Sc3AlN4 (I4/mmm, tetragonal), +1% biaxial strain in the (001) plane / optB88-vdW / electron band mass 0.25 m₀
half-Heusler TiNiSi / r²SCAN / electron band mass 0.91 m₀
RuNbN2 (P-6m2, hexagonal), on the lattice of TaNbN2 / r²SCAN / electronic DOS in a window of about ±0.2 eV centered on the Fermi energy 0.949 states/eV per atom / mean magnitude of the group velocity on the Fermi surface 2.581 10⁵ m/s / Drude plasma energy ħω_p averaged over directions 4.324 eV / Drude ħω_p (ab-plane component) 3.927 eV / Drude plasma energy ħω_p along the c axis 5.024 eV / orientation-averaged ρλ product 8.137 10⁻¹⁶ Ω m²
CdGeO3 ilmenite (R-3) / PBEsol (remark: without LO-TO splitting) / highest optical phonon frequency at Γ 671 cm^-1
wurtzite BP (P6_3mc, hexagonal), +2% biaxial strain in the (0001) plane / PBEsol / lowest zone-center optical phonon frequency (negative if imaginary) 207.5 cm^-1 / average lattice thermal conductivity at 300 K 325.8 W/(m·K) / phonon thermal conductivity perpendicular to the c-axis at 300 K 338.0 W/(m·K) / lattice thermal conductivity in the c direction at 300 K 301.4 W/(m·K) / average lattice thermal conductivity of the isotopically pure crystal at 300 K 349.7 W/(m·K) [experiment: unstrained BP (F-43m): thermal conductivity = 350 W/(m K) (300 K); unstrained BP (zincblende, F-43m): thermal conductivity = 4.6 W/(cm K), or 460 W/(m K)]
AlB2-type TaB2, at 9 GPa / PET-OMAD-S (machine-learned potential) (remark: without LO-TO splitting) / highest optical phonon frequency at Γ 818 cm^-1
LaAu (Cmcm, orthorhombic) / r²SCAN / electronic DOS in a window of about ±0.2 eV centered on the Fermi energy 0.655 states/eV per atom / mean magnitude of the group velocity on the Fermi surface 4.708 10⁵ m/s
rock-salt NaBr (Fm-3m, cubic), +2% uniaxial strain along [001], other dimensions held / r2SCAN+D3(BJ) / calculated band gap 5.01 eV [experiment: unstrained NaBr (Fm-3m): band gap = 7.1 eV]